HISS run on Heusler TiCu2Al, uniaxially strained by +1.5% along [110] finished: average volume per atom = 13.5 Å^3/atom [lab value: unstrained TiCu2Al (Fm-3m): volume 13.66 Å³/atom (diffraction)]
HSE06 run on Ir5Ni (P4/mmm) finished: average volume per atom = 13.4 Å^3/atom
vdW-DF3-opt1 run on Zr3C2As (P63/mmc) finished: average volume per atom = 15.0 Å^3/atom
r2SCAN+SOC run on Au3P2 (P-4m2) finished: average volume per atom = 18.1 Å^3/atom
r2SCAN run on GeSi5C2 (Amm2), pressurized to 3 GPa finished: average volume per atom = 14.8 Å^3/atom
HSE06 run on Co5Al4Si (P4/mmm) (remark: doubtful) finished: average volume per atom = 11.2 Å^3/atom
HSE06 run on Y4AgAl3 (Pmmm) finished: average volume per atom = 23.7 Å^3/atom
LDA run on HgZnSSe (R3m), -1% biaxial strain in the (0001) plane finished: average volume per atom = 22.9 Å^3/atom
LAK run on MgZrGa2 (P4/mmm) finished: average volume per atom = 18.4 Å^3/atom
PBEsol run on In2AlNSb2 (P3m1) finished: average volume per atom = 25.5 Å^3/atom
r2SCAN+rVV10 run on In2GeF4 (I4/mmm) finished: average volume per atom = 16.6 Å^3/atom
PBEsol run on B3 BeTe, uniaxially strained by -0.75% along [001] finished: average volume per atom = 22.0 Å^3/atom